Simulation summary

Formula; Symmetry; Functional; Result; experiment
MoIrP; Pnma; DFT-r2SCAN; "mass density 12.76 g/cc; decomposition energy (negative if stable) 47 meV atom⁻¹; atomisation energy per atom 5.93 eV atom⁻¹; density of states at the Fermi energy 0.19 per eV per atom"; -
xenotime-type ScAsO4; -; DFT-HSE06; cell volume per atom 12 Å^3/atom; -
CoSbS; P213; Boltzmann equation in r2SCAN; isotropic average of the lattice thermal conductivity at room temperature at the r2SCAN level 14.7 W/m-K; CoSbS (Pbca): thermal conductivity 7.86 W/(m K) (polycrystal, 98% dense, 300 K, laser flash with DSC heat capacity)
Y2Ir; Pbcm; DFT-r2SCAN; cell volume per atom 26 Å^3/atom; -
Tl2CaO2; P-3m1; DFT-r2SCAN; "mass density 8.16 g/cc; decomposition energy (negative if stable) -20 meV atom⁻¹; atomisation energy per atom 4.09 eV atom⁻¹"; -
Sr4Pt4SiP3; R3; DFT-r2SCAN; formation enthalpy -1.2 eV atom⁻¹; -
LiZr3O5N; P3m1; HSE06, of the electrons alone, at long wavelengths; "birefringence 0.251; refractive index (RI) 2.230"; -
NaAuSe; Cmcm; r2SCAN, of the electrons alone, at long wavelengths; birefringence 0.585; -
ScCoGa5; P4/mmm; DFT-r2SCAN; formation enthalpy -0.4 eV atom⁻¹; -
3R-MoSe2; R3m; r2SCAN+D4; formation enthalpy -0.8 eV atom⁻¹; MoSe2 (P63/mmc): formation enthalpy -0.8091 eV/atom (powder, 298.15 K, fluorine-combustion calorimetry)
InOCl; Pmmn; DFT-HSE06; theoretical band gap E_g 3.8 eV; -
MgCdSn2P4; I-42m; DFT-r2SCAN; "theoretical E_P at the smallest direct gap 3.78 eV; theoretical optical absorption edge minus bandgap 0.20 eV"; -
V2O5; Pmna; DFT-HSE06; theoretical band gap E_g 2.9 eV; V2O5 (orthorhombic layered (Pmmn)): optical gap 2.3 eV (single crystal, 300 K, transmission EELS)
Sr2CaSb2; P-3m1; DFT-r2SCAN; formation enthalpy -1.2 eV atom⁻¹; -
BaSn2Ge; Cmcm; DFT-r2SCAN; cell volume per atom 30 Å^3/atom; -
Na4GeO4; P-1; DFT-r2SCAN; net magnetic moment μ 0.0 Bohr magnetons per atom; -
InSbO4; I41md; r2SCAN+rVV10; theoretical E_P at the smallest direct gap 0.00 eV; -
KHg2; P6/mmm; r2SCAN+rVV10; formation enthalpy -0.3 eV atom⁻¹; KHg2 (Imma): formation enthalpy -20 kcal/mol (298 K)
Li2Pt3; R-3m; DFT-r2SCAN; formation enthalpy -0.5 eV atom⁻¹; -
La3P2I; Immm; r2SCAN+rVV10; formation enthalpy -1.7 eV atom⁻¹; -
K2Mg(TeO3)2; R-3m; DFT-r2SCAN; cell volume per atom 17 Å^3/atom; -
Ba2Al2WO8; P4bm; DFT-r2SCAN; cell volume per atom 16 Å^3/atom; -
LaPS; P21/m; DFT-HSE06; theoretical direct gap E_g^dir 1.19 eV; -
rhombohedral perovskite HgTiO3; R-3c; r2SCAN+rVV10; "electron DOS mass 0.50 m_0; electron effective mass in the lightest direction 0.36 m_0; heaviest principal electron mass 1.19 m_0; splitting between the lowest and next conduction bands at the conduction band minimum 0.55 eV; hole density-of-states effective mass 4.99 m_0; lowest hole effective mass in any crystal direction 2.43 m_0"; -